First-principles data

CdCl2-type CoCl2 (space group R-3m) by r²SCAN+rVV10 → volume 20.5 Å³ per atom [lab value: volume 21.09 Å³/atom (diffraction)]
Sc₂GaAlO₆ (scandium gallium aluminum oxide) (space group R3, no. 146), cerium-for-scandium substitution (site 2 of 2), 1 in 8 by DFT (PBEsol) → net spin moment of the cell 1 μB, largest spin moment on one atom 0.861 μB
CoAl5 (space group P2/m), (001) surface, 19.4 Å film by PET-OMat-S (machine-learned potential) → surface energy 0.79 J/m²
Janus SnSSe (space group P3m1) by PBE+D3(BJ) → energy of formation -0.45 eV per atom
HfSTe (space group C2/m, no. 12), 2D slab, 1 layer by PBE+D3(BJ) → work function 4.89 eV
D019 Ti3Ga (space group P63/mmc) by r²SCAN+D3(BJ) → calculated gap between filled and empty levels 0.000 eV
AlTlS₂ (aluminum thallium sulfide) (space group P6₃/mmc, no. 194), indium-for-aluminum substitution, 1 in 8 by PET-OMat-S (machine-learned potential) → substitution energy 1.40 eV
HfTiN₂ (hafnium titanium nitride) (space group P6̄m2, no. 187), (112̄0) surface, 9.1 Å film by SevenNet-0 (machine-learned potential) → surface energy 2.22 J/m²
rock-salt PbS (space group Fm-3m), (001) surface, 11.7 Å film by DFT (PBEsol) → surface energy 0.24 J/m²
Ga₆P₅N (space group P31m, no. 157) by DFT (PBEsol) → energy of formation -0.37 eV per atom
TiNbN₂ (titanium niobium nitride) (space group I4₁/amd, no. 141), (001) surface, 10.7 Å film by MACE-MPA-0 (machine-learned potential) → surface energy 1.08 J/m²
rock-salt lead selenide (space group Fm3̄m, no. 225), bismuth-for-lead substitution, 12.5% Bi by DFT (PBE) (remark: doubtful) → net spin moment of the cell 0.102 μB, largest spin moment on one atom 0.025 μB